Computed values

## LiTiTa3N5 (Pmm2)
r²SCAN, from the Fermi surface results
direction-averaged plasma frequency: 2.63 eV

## tetragonal germanium(IV) sulfide (I-42d, No. 122)
HSE06 results
calculated band gap: 3.57 eV
observed: GeS2 (amorphous): optical gap = 3.15 eV

## La31IrO48(0001) slab (R-3, No. 148)
r²SCAN results
γ_surf: 0.78 J/m²

## SrCa2SiO5 (R3m, No. 160)
r²SCAN results
bulk elastic modulus: 101 GPa

## CaNi5 (Cmcm, No. 63)
r²SCAN results
magnetic moment: 0.48 μB per atom

## Sr3AgAsTe2 (P63/mmc), (10-14) surface
r²SCAN+rVV10 results
γ_surf: 0.79 J/m²

## Y2AgGaO5 (P31m, No. 157)
r²SCAN results
magnetic moment: 0.00 μB per atom

## CuGaSiSe4 (I-4)
HSE06 results
cell volume per atom: 23.0 Å³/atom

## Sn31MoSe32 (Cm, No. 8)
r²SCAN+rVV10 results
magnetic moment: 0.00 μB per atom

## Al2Ge2O7(11-1) slab (C2/c, No. 15)
r²SCAN results
VBM depth below vacuum: 8.10 eV

## Ra2Ni9B6 (R-3c)
r²SCAN results
cell volume per atom: 12.4 Å³/atom

## Y2Zr3N6 (C2/m, No. 12), neutral N vacancy defect (Vac(N))
r²SCAN results
change in total supercell magnetisation on introducing a vacancy: 0.00 μ_B

## LiBa2AlO4 (P2_1, No. 4)
r²SCAN results
E_f: -2.91 eV per atom

## Ba3IrO6 (P2_1/c, No. 14)
r²SCAN results
shear modulus of elasticity: 25 GPa
tensile modulus: 68 GPa

## inverse spinel zinc orthostannate (Imma, No. 74)
r²SCANh results
cell volume per atom: 11.5 Å³/atom

## columbite-type zinc metavanadate
HSE06 results
calculated band gap: 3.49 eV
observed: ZnV2O6 (C2/m): band gap = 2.09 eV (powder, diffuse reflectance)